Calculated properties

Au2CdSiSe2Te2 in Fmm2, #42; PET-MAD-S 1.6+D3(BJ) (machine-learned potential); formation energy per atom: -0.17 eV/atom
Au2AgCu in Cmmm, #65; LDA; density of states N(E) averaged over approximately EF ± 0.2 eV: 0.270 states/eV per atom; average vF: 11.12 10⁵ m/s
A15 Ta3Au, under uniaxial strain of -0.5% in the [001] direction; PBEsol; calculated VBM–CBM gap: 0.00 eV [measured: unstrained Ta3Au (A15, Pm-3n): band gap = 0 eV (a metal, no gap)]
Mg2HgCd3S3Te3 in P31m, #157; r2SCANh; energy of mixing ΔE_mix (reference states: MgCdSTe and HgCdSTe, both in space group P3m1): -0.196 meV atom⁻¹
ZrOHI in R-3m, at 4 GPa; HSE06+D3(BJ) (remark: without LO-TO splitting); top zone-centre optical mode: 1381 cm⁻¹
copper chromium diselenide in R3m, #160, under an applied pressure of 5 GPa; PBEsol; lowest zone-center optical phonon frequency (negative if imaginary): 89.00 cm⁻¹
Co4N in Pm-3m; vdW-DF2; density of states N(E) averaged over approximately EF ± 0.4 eV: 1.360 states/eV per atom; spin polarization near the Fermi level: -73.12 %; maximum local spin moment: 1.914 μ_B [measured: Co4N (Pm-3m): ordered moment = 1.48 μB (film, for Co, 300 K, XMCD)]
V4AuC2S in P-6m2, #187; PBEsol; resistivity ρ at 300 K: 40.5 uOhm cm
HfZr4Au in P4/mmm; HSE06; lowest zone-center optical phonon frequency (negative if imaginary): 58.04 cm⁻¹
Zn4S2SeTe in Pm, #6; WC (remark: doubtful: it includes the strain energy of another functional's geometry); formation energy per atom: -0.65 eV/atom
MoAl3Cu2 in P4/mmm, #123; PBEsol; lowest zone-center optical phonon frequency (negative if imaginary): 80.52 cm⁻¹
Ba3Sc4O9 in R-3, #148, +3% equibiaxial strain in (11-20); PBEsol (remark: doubtful: two programs disagree under PBEsol); E_strained − E_unstrained: 20.41 meV atom⁻¹